Computed values

With MS-PBEl, we obtain for YNiAuZn (R3m) (+2.25% (0001) biaxial strain) a volume of 18.7 Å3/atom. Calculations on Rb2Ca2PAs (P4mm) with vdW-DF3-opt1 yield a volume of 32.6 Å3/atom. With r2SCAN meta-GGA, we obtain for zinc-blende MgSe (F-43m) (-0.8% (001) biaxial strain) a volume of 26.0 Å3/atom. With PET-OMat-S (machine-learned potential), we obtain for GaAl2N3 (P3m1) (+2% biaxial strain in the (0001) plane) a volume of 11.4 Å3/atom. With optB86b-vdW, we obtain for Cd2HgZn3S6 (P3m1) a volume of 22.6 Å3/atom. As measured, VIr3 (Pm-3m) has a volume of 13.83 Å³/atom (diffraction). Calculations on VIr3 (Pm-3m) with HSE12+SOC yield a volume of 13.6 Å3/atom. In experiments on Cu2ZnSnSe4 (I-42m), the volume is 22.93 Å³/atom (diffraction). Calculations on kesterite Cu2ZnSnSe4 (I-4) with vdW-DF2 yield a volume of 26.4 Å3/atom. With OFR2, we obtain for CaTiPt2Sn (I-4m2) a volume of 20.3 Å3/atom. With SevenNet-0 (machine-learned potential), we obtain for MgHfIrZn (F-43m) a volume of 17.0 Å3/atom. With DFT (PBEsol), we obtain for GeC (R-3m) (-1.5% (0001) biaxial strain) a volume of 11.9 Å3/atom. Calculations on In2GaAlSb4 (Pm) with r2SCAN meta-GGA yield a volume of 32.1 Å3/atom. Calculations on WSe2O (P4/mmm) with PET-OMAD-S (machine-learned potential) yield a volume of 22.9 Å3/atom. Calculations on MnFeNiGa (F-43m) (at 10 gigapascals) with r2SCAN meta-GGA yield a volume of 11.1 Å3/atom. Calculations on KNaI2Cl4 (P-1) with DFT (PBEsol) yield a volume of 33.5 Å3/atom. With GAM, we obtain for ordered Ga0.2Al0.8As (R3m) a volume of 24.1 Å3/atom. With r2SCAN meta-GGA, we obtain for W4Nb3Mo (Cm) (+0.75% (001) biaxial strain) a volume of 16.6 Å3/atom. With r2SCAN meta-GGA, we obtain for Cs2Sb2SeTe3 (P1) a volume of 46.5 Å3/atom. With DFT (PBEsol), we obtain for Be6S5O (P31m) (-0.8% biaxial strain in the (0001) plane) a volume of 12.6 Å3/atom. Calculations on Ta2WMoSe8 (P3m1) with rVV10 yield a volume of 22.2 Å3/atom. With r²SCAN+rVV10, we obtain for Pb2MnO2Cl2 (I4/mmm) a volume of 18.9 Å3/atom. Calculations on AlPt3 (Pm-3m) with DFT (PBEsol) yield a volume of 14.5 Å3/atom. Calculations on SrPb2Bi (P4/mmm) with PET-MAD-S 1.6 (machine-learned potential) yield a volume of 31.9 Å3/atom. Calculations on Nb3Cu2AuZn6 (Cmmm) with BEEF-vdW yield a volume of 15.5 Å3/atom. Calculations on ZnRu2B2 (P4/mbm) with r2SCAN meta-GGA yield a volume of 10.2 Å3/atom.